Calculated properties

DFT-PBEsol gives a neutral vacant S site (next to 2 Hf and 1 Zr) in a sheet of ordered Hf$_{0.5}$Zr$_{0.5}$S$_{2}$ (36-atom simulation cell) (remark: doubtful) a total magnetic moment per cell of 0.487 μ_B and a largest single-site spin moment (m$_{max}$) of 0.053 μ_B. rSCAN predicts that NiWO4 [P2/c] has a largest single-site spin moment (m$_{max}$) of 1.663 μ_B. As measured, it has an ordered moment of 2.25 μB (for Ni, by neutron diffraction, on a single crystal). DFT-HSE06 predicts that the (101) surface of PtS [P42/mmc] (15.1 Å film) has an ionisation energy of 6.13 eV. PBE+D3(BJ) gives a nanosheet of InGaSSe [R3m, rhombohedral] (3 layers thick) (remark: doubtful) an electron affinity of 4.74 eV. DFT-PBEsol gives rock-salt ScN [Fm-3m] a density of electronic states g(E) within roughly 0.4 eV on either side of the Fermi level of 0.040 states/eV per atom, a shear modulus (VRH average) of 166.5 GPa, a Young's modulus (Voigt–Reuss–Hill average) of 396.7 GPa, a second-order elastic constant C$_{11}$ of 429.9 GPa, a second-order elastic constant C$_{12}$ of 106.3 GPa and a second-order elastic constant C$_{44}$ of 169.8 GPa. rev-vdW-DF2 predicts that a ZrTiNbN$_{3}$(010) slab [Imm2, orthorhombic] (6.6 Å slab) has a density of electronic states g(E) within roughly 0.2 eV on either side of the Fermi level of 0.375 states/eV per atom. DFT-r2SCAN gives a RuNiAl$_{6}$(11$\bar{2}$0) slab [P$\bar{6}$m2, hexagonal] (4.2 Å slab) a density of electronic states g(E) within roughly 0.2 eV on either side of the Fermi level of 0.327 states/eV per atom. bond-order (force field) predicts that ordered Cd$_{0.5}$Zn$_{0.5}$Te [R3m, rhombohedral] has a volume of 30.7 A^3/atom. optB86b-vdW predicts that the (11-20) surface of CoCu [P-6m2] (5.0 Å film) has a work function Φ of 4.64 eV. HSE06@PBE gives GaAlTe2 [P3m1] a calculated E$_{g}$ (direct) of 1.719 eV. DFT-r2SCAN gives a neutral vacant Y site in YTaO$_{4}$ [P2$_{1}$, monoclinic] (24-atom simulation cell) a total magnetic moment per cell of 1 μ_B and a largest single-site spin moment (m$_{max}$) of 0.407 μ_B. r2SCAN+D3(BJ) gives TiVTe4 [P2/m] a density of electronic states g(E) within roughly 0.2 eV on either side of the Fermi level of 0.409 states/eV per atom, a spin polarization near E$_{F}$ of 46.13 % and a largest single-site spin moment (m$_{max}$) of 1.693 μ_B. DFT-PBE predicts that a neutral N vacancy (site 1 of 8) in GeSi5N8 [Pm] (28-atom cell) (remark: doubtful) has a total magnetic moment per cell of 1 μ_B. DFT-PBE predicts that an ordered Mg$_{0.2}$Zn$_{0.8}$Te(11$\bar{2}$0) slab [R3m, rhombohedral] (8.8 Å slab) has a surface energy σ of 0.24 J m-2. DFT-r2SCAN gives a neutral Zr vacancy (site 2 of 3) in Zr4CN3 [P4/mmm] (under +2.4% of biaxial strain in the (001) plane, 32-atom cell) a density of electronic states g(E) within roughly 0.4 eV on either side of the Fermi level of 0.252 states/eV per atom. revPBE predicts that CaCd$_{3}$ [Pm$\bar{3}$m, cubic] (remark: doubtful) has an average Fermi velocity of 8.043 10⁵ m/s. MACE-MPA-0 (machine-learned potential) predicts that a PtPdSi$_{2}$(100) slab [Pmn2$_{1}$, orthorhombic] (5.3 Å slab) has a surface energy σ of 1.39 J m-2. PBE+D3(BJ) gives a nanosheet of ZrSnS$_{4}$ [C2/m, monoclinic] (3 layers thick) an ionisation energy of 6.49 eV. DFT-PBE gives a Co atom occupying a Si lattice site (next to 2 Ge and 2 Si) in Si$_{2}$CGe [Pmm2, orthorhombic] (1 of 16 replaced) an average distance from the dopant site to its 4 nearest neighbors of 2.326 Å and a per-atom volume change ΔV/V$_{0}$ of -6.121 %. DFT-PBE gives a NaI(110) slab [Fm$\bar{3}$m, cubic] (4.5 Å slab) (remark: doubtful: it includes the strain energy of another functional's geometry) a surface energy σ of 0.15 J m-2. DFT-PBEsol gives a CSi$_{2}$(11$\bar{2}$0) slab [P3m1, trigonal] (8.0 Å slab) a work function Φ of 4.65 eV. DFT-r2SCAN gives GeSb$_{2}$SeTe$_{3}$ [R3m, rhombohedral] a hole effective mass (harmonic mean over directions) of 0.098 m_0. DFT-r2SCAN predicts that the (111) facet of auricupride (Cu$_{3}$Au) (8.6 Å slab) has an avg. NN distance r$_{NN}$ of 2.587 Å, a slab thickness between the outermost nuclei of 6.559 Å and a minimum atomic pair distance r$_{min}$ of 2.556 Å. revPBE+D3 gives Sb incorporated on the S sublattice in trigonal ordered GaTe₀.₂₅S₀.₂₅Se₀.₅ [P3m1] (1 in 4) (remark: doubtful: the moment doesn't fit the electron count, so bands are partly filled on this k-mesh) a total magnetic moment per cell of 0.552 μ_B and a largest single-site spin moment (m$_{max}$) of 0.114 μ_B.